## trigonal GeP in P-3m1
LDA results
volume: 18.8 Å³/atom
experiment: GeP (C2/m): volume 20.75 Å³/atom (90 K, diffraction)

## tetragonal TaIrZn2 in I-4m2
r2SCAN results
volume: 14.8 Å³/atom